{"compound": "Cs2Zn2AsSb", "space_group": "P-6m2", "method": "HSE", "formation energy [eV per atom]": -0.47}
{"compound": "K2YSbTe4", "space_group": "P2/m", "method": "PET-OMat-S (machine-learned potential)", "bulk modulus [GPa]": 26}
{"compound": "H3F2", "space_group": "P1", "system": "at 6 GPa", "method": "r²SCAN+D3(BJ)", "lowest optical phonon at the zone centre (negative if imaginary) [cm⁻¹]": 76.38}
{"compound": "PbMg4SeTe4", "space_group": "I4/mmm", "method": "GGA-PBEsol", "electron effective mass [electron masses]": 0.26}
{"compound": "Ti2N (dititanium nitride)", "space_group": "R-3m", "method": "RPA@r²SCAN", "remark": "doubtful: it includes the strain energy of another functional's geometry", "formation energy [eV per atom]": -1.24, "expt.": "Ti2N (P42/mnm): formation enthalpy = -397.4 kJ/mol (handbook value quoted as experimental)"}
{"compound": "TiCu2Ni2", "space_group": "I4/mmm", "method": "r²SCAN", "density of states within about 0.2 eV of the Fermi level [states/eV per atom]": 0.786, "spin polarisation near the Fermi level [%]": 24.63, "largest spin moment on one atom [μB]": 0.254}
{"compound": "ordered W0.125Mo0.875", "space_group": "Cmmm", "method": "r²SCAN", "volume [Å³ per atom]": 15.7}
{"compound": "HgCd2STe2", "space_group": "Cm", "method": "B3LYP", "computed band gap [eV]": 1.13}